antifluorite Li2Te was studied in GW (G0W0 from PBE), where its theoretical bandgap energy equals 3.78 eV.
Within r2SCAN meta-GGA, MgCd2ZnS4 (magnesium cadmium zinc sulfide) (P3m1) is found to have a conduction-band effective mass of 0.20 m_e.
Within revPBE, ordered Si0.5Ge0.5 (P63/mmc) (remark: doubtful: it includes the strain energy of another functional's geometry) is found to have an E_form of 0.37 eV/atom.
Within PET-OMat-S (machine-learned potential), ordered Sn1.5Ge0.5C (P3m1) (remark: without LO-TO splitting) is found to have a highest optical phonon frequency at Γ of 614 cm^-1.
Experimentally, CoPt (P4/mmm) at ambient pressure has a volume of 13.34 Å³/atom (diffraction). Within DFT (PBEsol), Bh-ordered CoPt (under an applied pressure of 8 GPa) is found to have an atomic volume of 12.7 Å3/atom.
AlPO4 (P21) was studied in DFT (PBE), where its shortest Al nearest-neighbour distance equals 1.743 Å and its d_max from Al to its first coordination shell equals 1.757 Å.
Within DFT-LDA, a sheet of ZrSe2 (zirconium selenide) (remark: without LO-TO splitting) is found to have a highest optical phonon frequency at Γ of 259 cm^-1.
ordered Sn0.5Si0.5O2 (C2) (-2% [100] uniaxial strain) was studied in DFT (PBE), where its a equals 5.213 Å, its lattice parameter b equals 9.482 Å, its lattice constant c equals 8.977 Å, its ρ_calc equals 3.156 g/cm³, its mean nearest-neighbor separation equals 1.709 Å and its shortest Si nearest-neighbour distance equals 1.622 Å.
KHF2 (I4/mcm) (under biaxial strain of -1.2% in the (110) plane) was studied in DFT-LDA, where its static k value equals 5.1.
Within WC, InGaAl2Se6 (indium gallium aluminum selenide) (R3) (+2% [11-20] uniaxial strain) is found to have an atomic volume of 22.5 Å3/atom.
Within SCAN, Ta4CN3 (Pm-3m) is found to have an atomic volume of 10.6 Å3/atom.
Within PET-OMat-S (machine-learned potential), AuCuV2Se4 (P-6m2) is found to have a polycrystalline shear modulus in the Voigt-Reuss-Hill approximation of 25.31 GPa, a VRH-averaged elastic modulus E of 67.41 GPa, a c11 of 82.79 GPa, a c12 of 20.24 GPa, a c13 of 63.76 GPa and a c33 of 283.5 GPa.
Within PET-OMat-S (machine-learned potential), TiCoAl intermetallic (P3m1) (remark: without LO-TO splitting) is found to have a highest optical phonon frequency at Γ of 302 cm^-1.
CsH2SbO4 (P21) was studied in PBE+D3(BJ), where its conduction-band effective mass equals 0.64 m_e.
NaLaBiI (sodium lanthanum bismuth iodide) (P4/mmm) was studied in DFT (PBE), where its atomic volume equals 36.2 Å3/atom.
Within DFT (PBEsol), Cs2GeCl3I3 (R3m) (-0.75% [0001] uniaxial strain) is found to have an average lateral strain of 0.129 %.